First-principles data

Formula; Symmetry; System; Theory; Remark; Result; experimental value
SnGeSeTe; R3m; (11-20) surface, 8.4 Å film; HSE06@PBE; -; calculated smallest direct gap 1.354 eV; -
GeSi2N4; Cc, monoclinic; neutral native nitrogen interstitial, pure-element reservoirs, 28-atom supercell; SCAN; doubtful: it includes the strain energy of another functional's geometry; ΔEf 4.0 eV; -
Mg3Cd2O5(010); Immm, orthorhombic; 8.9-Å-thick slab; GGA-PBEsol; -; electron affinity 3.5 eV; -
Zn5S3Se2; Cm, monoclinic; neutral sulfur-on-selenium antisite (site 1 of 2), pure-element reservoirs, 30-atom supercell; GGA-PBE; -; ΔEf -0.2 eV; -
aluminum phosphide; Imm2, orthorhombic; tellurium substitutional on phosphorus, +0.8% biaxial strain in the (110) plane, 1/16 doping; r²SCAN; -; "calculated largest spacing between adjacent energy levels near the Fermi level 1.614 eV; calculated HOMO-LUMO energy gap ΔEHL 0.000 eV"; undoped AlP (zincblende, F-43m): band gap = 2.42 eV (300 K, indirect)
HgMnO3; Pm-3m, cubic; -; r²SCAN; doubtful; "average DOS within approximately ±0.4 eV of the Fermi level 0.161 states/eV per atom; spin polarization P close to the Fermi level 21.20 %"; -
TaWC; P3m1, trigonal; neutral tungsten-on-tantalum antisite, 27-atom supercell; WC; -; average DOS within approximately ±0.4 eV of the Fermi level 0.364 states/eV per atom; -
TiIrO4; Cmmm, orthorhombic; gallium substitutional on iridium, site fraction 1/4; GGA-PBEsol; -; "lattice constant a 6.428 Å; lattice parameter b 6.453 Å; unit cell dimension c 3.035 Å; mean distance between the dopant and its 6 nearest neighbours 1.976 Å; relative change in volume per atom -0.820 %"; -
HfSnS2Se2; P2/m, monoclinic; sheet, thickness 1 layer; PBE+D3(BJ); -; cleavage energy 0.4 J/m^2; -
B3Al2As5; C2; (100) surface, 8.2 Å film; HSE06@PBE; -; calculated smallest direct gap 1.255 eV; -
SnSi2CGe2(010); Imm2, orthorhombic; 5.8-Å-thick slab; vdW-DF-cx; -; work function 4.8 eV; -
Si2CGe; P63mc; (10-10) surface, 5.9 Å film; PBE+D3(BJ); -; average DOS within approximately ±0.2 eV of the Fermi level 0.427 states/eV per atom; -
Zn3GeO4; R3m, rhombohedral; -; HSE06@PBE; doubtful: the cell's symmetry or starting geometry may have kept it from a lower structure; "calculated largest spacing between adjacent energy levels near the Fermi level 0.924 eV; calculated HOMO-LUMO energy gap ΔEHL 0.924 eV"; -
magnesium sulfide; P3m1, trigonal; neutral magnesium vacancy (site 6 of 8), 64-atom supercell; r²SCAN; -; "average outward displacement of the defect's nearest neighbors 0.220 Å; maximum host-atom displacement Δr_max 0.322 Å"; -
GaAl5AsP5; Pmm2, orthorhombic; -; GGA-PBE; -; "lattice constant a 3.922 Å; lattice parameter b 11.77 Å; unit cell dimension c 5.534 Å"; -
YNiSi3(100); Cmmm, orthorhombic; 7.8-Å-thick slab; r²SCAN; doubtful: it includes the strain energy of another functional's geometry; specific surface energy 1.6 J/m^2; -
YCI; -; sheet; GGA-PBEsol; -; work function 4.4 eV; -
hexagonal diiron phosphide; -; -; PET-OMat-S (machine-learned potential); -; V/N 11 Å3/atom; volume = 11.46 Å³/atom (295 K, diffraction)
Co3NiFe4; Im-3m; -; GGA-PBE; -; "average DOS within approximately ±0.4 eV of the Fermi level 0.917 states/eV per atom; spin polarization P close to the Fermi level -65.72 %; largest single-site spin moment (m_max) 2.800 μ_B"; -
BaPdF4; I4/mcm, tetragonal; neutral palladium vacancy, 24-atom supercell; PW91; -; "calculated largest spacing between adjacent energy levels near the Fermi level 2.843 eV; calculated HOMO-LUMO energy gap ΔEHL 0.024 eV"; -
antimony triselenide; Pnma, orthorhombic; sheet, N = 2 layers; LDA; -; electron affinity 4.5 eV; Sb2Se3 (Pnma): electron affinity = 4.15 eV
silicon(001); Ia-3, cubic; H-terminated 13.3 Å slab; PBE+rVV10L; doubtful: the gap is so narrow that the bands may be crossed or inverted; calculated band gap 0.1 eV; bulk Si (Ia-3): band gap = 0.03 eV (far-infrared transmission)
hafnium nitride; P63/mmc, hexagonal; neutral hafnium vacancy, 36-atom cell, N-rich growth conditions; PET-OMat-S (machine-learned potential); -; ΔEf -0.1 eV; -
Hf2CO; R-3m; -; GGA-PBE; without LO-TO splitting; highest optical phonon frequency at Γ 662 1/cm; -